First-principles data

formula & space group & system & lab value & functional & remark & result \\
\hline
Hf$_{2}$O$_{8}$SiSn & I$\bar{4}$m2 & -3% equibiaxial strain in (001) & - & DFT (PBE) & without LO-TO splitting & top zone-centre optical mode 947 cm⁻¹ \\
α-cesium tin iodide & Pm$\bar{3}$m & uniaxial strain ∥ [001]: -0.8% & unstrained CsSnI3 (Pnma): volume 43.59 Å³/atom (300 K, diffraction) & DFT (PBE) & - & atomic volume 50.4 A^3/atom \\
AsNiV$_{4}$ & P4/mcc & - & - & DFT (PBE) & - & unit-cell parameter a 5.773 Å; c-axis lattice parameter 4.867 Å \\
PtSeTe & - & sheet, +1% biaxial strain in its plane & - & PBE+D3(BJ) & - & N(E) within ~0.2 eV of E$_{F}$ 0.308 states/eV per atom; E(ε) − E(0) 2.278 meV atom⁻¹; mean in-plane stress (σ$_{xx}$ + σ$_{yy}$)/2 (negative in compression) 2.480 N/m \\
B$_{2}$NP & P3m1 & - & - & PET-OMAD-S (machine-learned potential) & without LO-TO splitting & top zone-centre optical mode 964 cm⁻¹ \\
Mo$_{2}$N$_{3}$Zr & P6$_{3}$/mmc & - & - & PET-MAD-S 1.6 (machine-learned potential) & - & lowest optical-branch frequency at the BZ center (negative for an imaginary mode) 70.18 cm⁻¹ \\
GaBi3Al4O12 & R3 & - & - & SevenNet-l3i5 (machine-learned potential) & - & G$_{H}$ 77.58 GPa; Young's modulus (Voigt–Reuss–Hill average) 197.6 GPa; C$_{11}$ 291.2 GPa; C$_{12}$ 125.0 GPa; C$_{13}$ 62.55 GPa; C$_{33}$ 243.4 GPa \\
C$_{5}$MoSi$_{4}$ & P3m1 & +2.4% strain along the [11$\bar{2}$0] axis, no transverse cell relaxation & - & GFN1-xTB (tight binding) & - & N(E) within ~0.2 eV of E$_{F}$ 0.293 states/eV per atom; E(ε) − E(0) 6.724 meV atom⁻¹; uniaxial stress σ (positive in tension) 7.667 GPa \\
Al$_{2}$NP & P3m1 & +2.4% equibiaxial strain in (10$\bar{1}$0) & - & PET-MAD-S 1.6 (machine-learned potential) & - & E(ε) − E(0) 13.56 meV atom⁻¹; mean biaxial stress (tension positive) 5.903 GPa \\
LiNiHf2F11 & C2/m & - & - & PBE+U & - & unit-cell parameter a 8.859 Å; cell length b 6.619 Å; c-axis lattice parameter 7.778 Å; conventional unit cell angle β 116.9 degrees \\
Al$_{6}$TaW & P4/mmm & - & - & DFT (PBE) & - & N(E) within ~0.2 eV of E$_{F}$ 0.610 states/eV per atom; G$_{H}$ 41.26 GPa; Young's modulus (Voigt–Reuss–Hill average) 112.1 GPa; C$_{11}$ 145.3 GPa; C$_{12}$ 133.1 GPa; C$_{13}$ 114.9 GPa \\
Cd$_{3}$S$_{3}$Se$_{2}$Zn$_{2}$ & Cm & uniaxial strain ∥ [001]: +2.25% & - & DFT (r2SCAN) & - & atomic volume 24.4 A^3/atom \\
KLaTi2O6 & Fm-3m & - & - & BLYP & - & atomic volume 12.5 A^3/atom \\
NbO$_{8}$Rb$_{3}$ & I$\bar{4}$2m & - & - & DFT (PBEsol) & - & E$_{f}$ -1.50 eV atom⁻¹ \\
Ge$_{3}$Si$_{3}$Sn$_{4}$ & Imm2 & uniaxial strain ∥ [001]: -1.5% & - & DFT (PBE) & doubtful & N(E) within ~0.2 eV of E$_{F}$ 0.074 states/eV per atom \\
molybdenum disulfide & - & ultrathin sheet, +1% uniaxial strain along the shortest lattice vector, other dimensions fixed & - & DFT (PBE) & - & m$_{e}$* 0.44 m_e \\
HfN$_{3}$TiZr & P3m1 & uniaxial strain ∥ [0001]: -1% & - & DFT (LDA) & - & N(E) within ~0.2 eV of E$_{F}$ 0.333 states/eV per atom \\
Al$_{2}$PtTa & I4/mmm & - & - & WC & - & N(E) within ~0.2 eV of E$_{F}$ 0.588 states/eV per atom; mean magnitude of the group velocity on the Fermi surface 3.464 10⁵ m/s \\
alpha-sodium metavanadate & - & +2% equibiaxial strain in (001), other strain components zero & - & DFT (PBE) & doubtful & m$_{e}$* 9.03 m_e \\
LaFeSi & P4/nmm & -0.5% uniaxial strain along [110] & - & MACE-MPA-0 (machine-learned potential) & - & E(ε) − E(0) 0.214 meV atom⁻¹; uniaxial stress σ (positive in tension) -0.718 GPa \\
molybdenum ditelluride & - & ultrathin sheet, uniaxially strained in-plane by +1.6%, normal to a shortest lattice vector & - & HSE06@PBE & - & calculated bandgap energy 1.68 eV \\
silica & C2/c & - & SiO2 (amorphous, fused quartz): density 2200 kg/m³ (298 K) & DFT (PBEsol) & - & unit-cell parameter a 8.922 Å; cell length b 4.970 Å; c-axis lattice parameter 8.884 Å; D$_{calc}$ 2.185 g/cm³; mean nearest-neighbour distance 1.615 Å; conventional unit cell angle β 112.0 degrees \\
GaInN$_{2}$ & R3m & +2.25% equibiaxial strain in (0001) & - & RPBE & doubtful: it includes the strain energy of another functional's geometry & E(ε) − E(0) -9.287 meV atom⁻¹ \\
W3ReS2Se6 & Pm & +1.5% biaxial strain in the (001) plane, other dimensions held & - & GFN1-xTB (tight binding) & - & N(E) within ~0.4 eV of E$_{F}$ 0.231 states/eV per atom; E(ε) − E(0) 4.853 meV atom⁻¹; mean biaxial stress (tension positive) 2.498 GPa \\